DFT results

Compound  Space group  Case  Functional  Remark  Result  experimental value
Ni-In compound Ni2In3  #164  (11-20) slab, 4.4 Å film  DFT-PBEsol  doubtful  density of states within about 0.2 eV of the Fermi energy 0.604 states/eV per atom  -
Fe-Ga compound FeGa5  #140  -  HSE12s  -  density of states within about 0.4 eV of the Fermi energy 0.294 states/eV per atom; spin polarization around the Fermi energy -24.14 %; maximum local spin moment 3.091 μB  -
V2Ru2Ga  Cmcm  (010) surface, 10.6 Å film  MS-PBEl  doubtful: it includes the strain energy of another functional's geometry  E_surf 3.32 J/m2  -
V-Cr compound VCr7  #139  -  r2SCAN+rVV10  -  density of states within about 0.2 eV of the Fermi energy 0.533 states/eV per atom  -
Pd4Sn  Fdd2  (100) surface, 7.2 Å film  DFT-HSE06  doubtful: the cells may differ in a second way, such as a distortion that only some of them made, so their differences needn't come from the stated change  work function 4.83 eV  -
Cr4Ni  Fmmm  (010) surface, 5.8 Å film  DFT-r2SCAN  doubtful: the cells may be in different spin or electronic states, so their differences needn't come from the stated change  E_surf 2.16 J/m2  -
TiZrNiSi3  Pm  -  DFT-r2SCAN  -  cell volume per atom 15.1 Å³/atom  -
NbVSn2S6Se2  Cm  -  PBEsol+DMFT  -  largest persistent d-electron local moment in the paramagnet 1.859 μB; highest instantaneous on-site magnetic moment of the d electrons 2.305 μB  -
magnesium selenite  #62  -  DFT-HSE06  -  cell volume per atom 11.4 Å³/atom  -
Mg5Y3  Cmmm  -  AM05  -  density of states within about 0.4 eV of the Fermi energy 0.849 states/eV per atom  -
Sc8CS4  R-3m  neutral C interstitial, 26-atom cell  DFT-PBEsol  -  density of states within about 0.4 eV of the Fermi energy 0.493 states/eV per atom  -
Ca2CoO6Te  #14  -  PBEsol+SOC  -  maximum local spin moment 2.548 μB; largest orbital moment magnitude on any atom 0.175 μB  ordered moment = 2.37 μB (for Co, at 2.2 K, by neutron diffraction, on a powder)